Simulation summary

r²SCAN gives As1 Rh1 Sc1 in P-62m, No. 189 an a-axis length of 6.599 Å, a cell length c of 3.897 Å, a theoretical density of 7.551 g/cm³, an average nearest-neighbor distance of 2.611 Å and a shortest interatomic distance of 2.530 Å.
r²SCAN predicts that Y substituting for La (site 2 of 2) in La3Co2Ni4 in C2/m (1 in 9) has an a-axis length of 10.71 Å, a length of lattice vector b of 3.964 Å, a cell length c of 7.995 Å, an average distance from the impurity site to the 12 nearest atoms of 3.036 Å and a ΔV_atom/V_atom of -1.201 %.
r²SCAN predicts that an Y(Sc) center in Ge1 Sc1 Se1 in P4/nmm, No. 129 (25% Y substitution) has an a-axis length of 3.747 Å, a cell length c of 8.722 Å, an average distance from the impurity site to the 9 nearest atoms of 2.969 Å and a ΔV_atom/V_atom of 4.011 %.
r²SCAN gives Cu1 Na5 O2 Te1 in P4/mmm, No. 123 an a-axis length of 4.699 Å and a cell length c of 8.320 Å.
Experiment gives Cr1 F6 K2 Na1 (Fm-3m) a = 8.275 Å (single crystal, 293 K, single-crystal X-ray diffraction). HSE06 gives Cr1 F6 K2 Na1 in Fm-3m, No. 225 an a-axis length of 8.315 Å, a theoretical density of 3.087 g/cm³, an average nearest-neighbor distance of 2.150 Å and a shortest interatomic distance of 1.908 Å.
r²SCAN gives an Ir(Cu) center in stannite Cu2CdSnSe4 (substituted fraction x = 1/8) an a-axis length of 5.861 Å, a cell length c of 11.53 Å, an average distance from the impurity site to the 4 nearest atoms of 2.420 Å and a ΔV_atom/V_atom of 0.771 %.
r²SCAN gives TaWMo6 in P4/mmm an a-axis length of 4.482 Å and a cell length c of 6.335 Å.
Measurements on IrBiTe (pyrite type, Pa-3) find a density of 12.79 g/cm³ (298 K, X-ray density). HSE06 gives ullmannite-type IrBiTe an a-axis length of 6.524 Å, a theoretical density of 12.65 g/cm³, an average nearest-neighbor distance of 2.688 Å and a mean Te–neighbor distance (4 nearest neighbors) of 2.720 Å.
GGA-PBEsol gives a Ti(Ca) center in Ba1 Ca2 Mg9 in R-3m, No. 166 (25% Ti substitution) an a-axis length of 6.168 Å, a cell length c of 29.54 Å, an average distance from the impurity site to the 16 nearest atoms of 3.588 Å and a ΔV_atom/V_atom of -3.506 %.
GGA-PBEsol predicts that a Cu(Pt) center (next to 6 S) in a sheet of Pt3 S5 Se1 (substituted fraction x = 1/9) has an a-axis length of 3.551 Å, a length of lattice vector b of 18.44 Å, a thickness between the outermost atoms of 2.643 Å, an average distance from the impurity site to the 6 nearest atoms of 2.352 Å and an areal strain based on area per atom of -0.680 %.
HSE06 predicts that Cu1 La1 O8 W2 in P-1, No. 2 has an a-axis length of 7.248 Å, a length of lattice vector b of 7.484 Å and a cell length c of 7.648 Å.
In experiments on C4 O4 Ru1 (Ibam), a = 7.06 Å (295 K, powder X-ray diffraction, on the paper's own axes). r²SCAN+rVV10 gives C4 O4 Ru1 in Ibam, No. 72 an a-axis length of 6.769 Å, a length of lattice vector b of 13.97 Å and a cell length c of 5.726 Å.